1. Co₇PdSi₄ [Pmm2]: DFT-PBEsol volume per atom 10.9 Å³/atom
2. θ-Al₂Cu: SevenNet-0 (machine-learned potential) formation energy -0.17 eV atom⁻¹ [experiment: formation enthalpy -9.75 kcal/mol, or -0.141 eV/atom (298 K)]
3. CoPd [P-6m2], uniaxial strain ε = +1.5% along [0001]: EAM (force field) volume per atom 13.3 Å³/atom
4. B2 lithium bromide: PET-OMAD-S+D3(BJ) (machine-learned potential) formation energy -1.52 eV atom⁻¹ [experiment: LiBr (Fm-3m): formation enthalpy -351 kJ/mol, or -1.819 eV/atom (298 K, thermochemical table)]
5. FeSi₄V₃ [R3]: DFT-PBEsol density of electronic states g(E) within roughly 0.2 eV on either side of the Fermi level 0.673 states/eV per atom
6. SbVC2, sheet: DFT-PBEsol lattice parameter a 3.264 Å, nearest-neighbor distance averaged over all atoms 1.991 Å, geometric thickness (center to center of the outermost atoms) 3.396 Å
7. half-Heusler BiHoPt: DFT-PBEsol volume per atom 24.6 Å³/atom
8. CNNb₂ [I4/mmm]: DFT-PBE formation energy -0.82 eV atom⁻¹